| compound | space group | system | theory | remark | highest optical phonon frequency at Γ [cm^-1] | expt. |
|---|---|---|---|---|---|---|
| GeSiO4 | Cmmm | +3% shear strain between [001] and [010] | r²SCAN | without LO-TO splitting | 907 | - |
| cubic VFeSb | F-43m, #216 | - | LDA | without LO-TO splitting | 291 | - |
| tetragonal Ga$_{3}$AsSb$_{2}$ | I-4m2, #119 | lattice fixed to that of In$_{3}$AsSb$_{2}$ | PBEsol+D3(BJ) | without LO-TO splitting | 198 | - |
| 2H-SiC | P63mc | - | r²SCAN | without LO-TO splitting | 848 | SiC (3C (zinc blende), F-43m): highest zone-centre phonon = 797.5 cm⁻¹ (292 K, FTIR reflectance) |
| GeHf5N8 | I-4 | - | PET-OMat-S (machine-learned potential) | without LO-TO splitting | 793 | - |
| AlNbO4 | P-4m2 | at 20 GPa | PET-OMAD-S (machine-learned potential) | without LO-TO splitting | 796 | - |
| tetragonal CoCuAg$_{2}$ | P4/mmm, #123 | - | SevenNet-l3i5 (machine-learned potential) | without LO-TO splitting | 211 | - |
| rhombohedral BiSbSeTe$_{2}$ | R3m, #160 | - | PET-MAD-S 1.6+D3(BJ) (machine-learned potential) | without LO-TO splitting | 176 | - |